Simulation summary

formula	symmetry	case	method	computed widest gap in the density of states around E_F [eV]	computed energy gap between occupied and unoccupied states [eV]	lab value
Ga₃InO₆	#146	neutral indium-on-gallium antisite (InGa) (site 2 of 3), simulation box of 40 atoms	DFT (LDA)	2.036	2.036	In0.5Ga1.5O3 (alloy, monoclinic beta-Ga2O3 type (dominant), C2/m): band gap 4.55 eV (film)